First-principles data

compound; symmetry; system; method; remark; result; experiment
W3Ti; Pm-3n; -; DFT-PBEsol; -; density of electronic states g(E) within roughly 0.2 eV on either side of the Fermi level 1.042 states/eV per atom; -
Ti2Ta5Hf; I4/mmm; -; DFT-r2SCAN; -; density of electronic states g(E) within roughly 0.2 eV on either side of the Fermi level 1.673 states/eV per atom; -
PdCu2; C2/m; uniaxial strain ∥ [100]: +1.2%; DFT-HSE06; -; "density of electronic states g(E) within roughly 0.2 eV on either side of the Fermi level 0.217 states/eV per atom; elastic strain energy 0.456 meV per atom; σ_uniaxial (tensile > 0) 1.039 GPa"; -
AgCu2Al; I-4m2; -; LDA (VWN); -; "density of electronic states g(E) within roughly 0.2 eV on either side of the Fermi level 0.309 states/eV per atom; avg. Fermi velocity v_F 9.870 10⁵ m/s"; -
TiZrSSe3; P3m1; fixed TiPtSSe3 cell; r²SCAN+rVV10; -; density of electronic states g(E) within roughly 0.2 eV on either side of the Fermi level 0.135 states/eV per atom; -
TiZrSn2As2; P4mm; -; LDA (VWN); -; density of electronic states g(E) within roughly 0.2 eV on either side of the Fermi level 0.490 states/eV per atom; -
Ti3O; Cmcm; -; DFT-PBEsol; -; density of electronic states g(E) within roughly 0.2 eV on either side of the Fermi level 1.303 states/eV per atom; -
AlB2-type CrB2; -; -; DFT-HSE06; -; "density of electronic states g(E) within roughly 0.2 eV on either side of the Fermi level 0.172 states/eV per atom; near-E_F spin polarization 8.37 %; largest local magnetic moment (spin contribution) 2.461 μ_B"; ordered moment = 0.5 μB (hexagonal C32 (AlB2-type), single crystal, for Cr, neutron scattering)
CaHf2Ir2; I4/mmm; on the lattice of CaNb2Ir2; r²SCAN-L; -; density of electronic states g(E) within roughly 0.2 eV on either side of the Fermi level 0.687 states/eV per atom; -
FeNbO4; Cmmm; -; DFT-PBEsol; not the ground state; "density of electronic states g(E) within roughly 0.2 eV on either side of the Fermi level 0.296 states/eV per atom; near-E_F spin polarization -54.55 %; arithmetic mean of the Voigt and Reuss shear moduli 86.29 GPa; Young's modulus (Voigt–Reuss–Hill average) 224.8 GPa; largest local magnetic moment (spin contribution) 3.800 μ_B; Hill-averaged Poisson ratio 0.303"; -
inverse Heusler Fe2NiGa; -; -; DFT (LDA); -; "density of electronic states g(E) within roughly 0.2 eV on either side of the Fermi level 0.845 states/eV per atom; avg. Fermi velocity v_F 2.649 10⁵ m/s; near-E_F spin polarization -35.78 %; largest local magnetic moment (spin contribution) 2.411 μ_B"; -
HfTi2Al4; I4/mmm; -; DFT-HSE06; -; "density of electronic states g(E) within roughly 0.2 eV on either side of the Fermi level 0.508 states/eV per atom; arithmetic mean of the Voigt and Reuss shear moduli 76.46 GPa; Young's modulus (Voigt–Reuss–Hill average) 189.5 GPa; elastic constant C11 211.1 GPa; elastic constant C12 106.5 GPa; elastic constant C13 61.95 GPa"; -
Ti3MoN2; Imm2; -; DFT-PBEsol; doubtful: the average over energy may be far from the value at the Fermi level itself, and can even change the other way; density of electronic states g(E) within roughly 0.2 eV on either side of the Fermi level 0.698 states/eV per atom; -
CaAu2Al; R-3m; -; rev-vdW-DF2; -; "density of electronic states g(E) within roughly 0.2 eV on either side of the Fermi level 0.463 states/eV per atom; avg. Fermi velocity v_F 7.861 10⁵ m/s"; -
TiIr2In; I4/mmm; -; DFT-HSE06; -; "density of electronic states g(E) within roughly 0.2 eV on either side of the Fermi level 0.217 states/eV per atom; avg. Fermi velocity v_F 8.778 10⁵ m/s"; -
ZrCuSn; P6_3mc; biaxially strained by +0.5% in the (0001) plane; DFT-r2SCAN; -; "density of electronic states g(E) within roughly 0.2 eV on either side of the Fermi level 0.336 states/eV per atom; elastic strain energy 0.627 meV per atom; ⟨σ_∥⟩ (tension positive) 1.160 GPa"; -
Y2ZnIn; Fm-3m; biaxially strained by +1% in the (110) plane; DFT-PBEsol; -; "density of electronic states g(E) within roughly 0.2 eV on either side of the Fermi level 0.741 states/eV per atom; avg. Fermi velocity v_F 3.121 10⁵ m/s; elastic strain energy 1.998 meV per atom; ⟨σ_∥⟩ (tension positive) 1.332 GPa"; -
WPt3; I4/mmm; -; HISS; -; "density of electronic states g(E) within roughly 0.2 eV on either side of the Fermi level 0.455 states/eV per atom; avg. Fermi velocity v_F 6.016 10⁵ m/s"; -
AuAgZnIn; F-43m; -; DFT-HSE06; -; "density of electronic states g(E) within roughly 0.2 eV on either side of the Fermi level 0.170 states/eV per atom; avg. Fermi velocity v_F 17.21 10⁵ m/s"; -
Al3PTe2; I4/mmm; -; DFT-HSE06; doubtful: it relaxed to a cell whose proportions differ from the given one's by over 8%; "density of electronic states g(E) within roughly 0.2 eV on either side of the Fermi level 0.182 states/eV per atom; arithmetic mean of the Voigt and Reuss shear moduli 20.41 GPa; Young's modulus (Voigt–Reuss–Hill average) 49.83 GPa; elastic constant C11 159.2 GPa; elastic constant C12 25.94 GPa; elastic constant C13 7.73 GPa"; -
Ni4Au; R-3m; under an applied pressure of 6 GPa; DFT-HSE06; doubtful: the cell isn't fully relaxed; "density of electronic states g(E) within roughly 0.2 eV on either side of the Fermi level 0.450 states/eV per atom; near-E_F spin polarization -52.18 %; largest local magnetic moment (spin contribution) 1.039 μ_B"; -
MgAuSb; F-43m; fixed MgPtSb cell; DFT-HSE06; -; density of electronic states g(E) within roughly 0.2 eV on either side of the Fermi level 0.090 states/eV per atom; -
TaZr2Se6; P-3m1; -; DFT (LDA); -; density of electronic states g(E) within roughly 0.2 eV on either side of the Fermi level 0.356 states/eV per atom; -
Sn3S5Te; Cm; fixed W3S5Te cell; HSE06+D3(BJ); -; density of electronic states g(E) within roughly 0.2 eV on either side of the Fermi level 0.251 states/eV per atom; -